## oldhamite (CaS)
revPBE+D3 results
remark: without LO-TO splitting
highest Γ-point phonon frequency: 241 cm-1
experiment: highest zone-centre phonon = 229 cm⁻¹ (single crystal, infrared reflection)

## tetragonal YPO$_{4}$
PET-OMAD, harmonic, on a structure that the potential relaxed and DFT didn't results
remark: without LO-TO splitting
highest Γ-point phonon frequency: 1028 cm-1
experiment: highest zone-centre phonon = 1058 cm⁻¹ (Raman)

## perovskite YTiO$_{3}$ (space group Pnma)
PET-OMat, harmonic, on a structure that the potential relaxed and DFT didn't results
remark: without LO-TO splitting
highest Γ-point phonon frequency: 507 cm-1
experiment: highest zone-centre phonon = 650 cm⁻¹ (single crystal, 80 K, polarized Raman scattering)

## NdVO4 (space group I41/amd)
PBE+U results
remark: without LO-TO splitting
highest Γ-point phonon frequency: 861 cm-1
experiment: highest zone-centre phonon = 871 cm⁻¹ (zircon, single crystal, 298 K, A1g, highest Raman-active mode)

## trigonal BiTeI (space group P3m1)
SCAN results
remark: without LO-TO splitting
highest Γ-point phonon frequency: 149 cm-1
experiment: highest zone-centre phonon = 150 cm⁻¹ (trigonal layered ambient-pressure phase, single crystal, polarised Raman spectroscopy)

## cubic Mg$_{2}$Si
MS2 results
remark: without LO-TO splitting
highest Γ-point phonon frequency: 284 cm-1
experiment: highest zone-centre phonon = 267 cm⁻¹ (at 300 K)

## c-BN
revPBE+D3 results
remark: without LO-TO splitting
highest Γ-point phonon frequency: 1055 cm-1
experiment: highest zone-centre phonon = 1055 cm⁻¹ (zinc blende, UV Raman)

## cubic perovskite BaZrO$_{3}$
HSE06+D3 results
remark: without LO-TO splitting
highest Γ-point phonon frequency: 526 cm-1
experiment: highest zone-centre phonon = 516 cm⁻¹ (cubic perovskite, single crystal, infrared reflectivity with Kramers-Kronig analysis)

## sulvanite (Cu$_{3}$VS$_{4}$)
vdW-DF2 results
remark: without LO-TO splitting
highest Γ-point phonon frequency: 399 cm-1

## B1 LiCl
GGA-PBE results
remark: without LO-TO splitting
highest Γ-point phonon frequency: 167 cm-1
experiment: LiCl (Fm-3m): highest zone-centre phonon = 201 cm⁻¹ (film, far-infrared transmission)

## inverse spinel NiFe$_{2}$O$_{4}$ (space group Imma)
r2SCANh results
remark: without LO-TO splitting
highest Γ-point phonon frequency: 711 cm-1
experiment: NiFe2O4 (spinel, Fd-3m): highest zone-centre phonon = 700 cm⁻¹ (powder, Raman)

## corundum-type Mg4Ta2O9 (space group P-3c1)
HSE06+D3 results
remark: without LO-TO splitting
highest Γ-point phonon frequency: 847 cm-1
experiment: highest zone-centre phonon = 823 cm⁻¹ (powder, 84 K, Raman scattering)

## zircon-type YVO$_{4}$
HSE06+D3 results
remark: without LO-TO splitting
highest Γ-point phonon frequency: 955 cm-1
experiment: highest zone-centre phonon = 890 cm⁻¹ (spontaneous Raman)

## spinel ZnCr2S4 (space group Fd-3m)
BLYP results
remark: without LO-TO splitting
highest Γ-point phonon frequency: 353 cm-1

## trigonal PtSe$_{2}$ (space group P$\bar{3}$m1)
DFT-LDA results
remark: without LO-TO splitting
highest Γ-point phonon frequency: 220 cm-1

## rock-salt NbC (space group Fm-3m)
vdW-DF2 results
remark: without LO-TO splitting
highest Γ-point phonon frequency: 458 cm-1
experiment: zone-centre TO phonon = 17 THz (zone-centre optical mode, TO and LO not distinguished)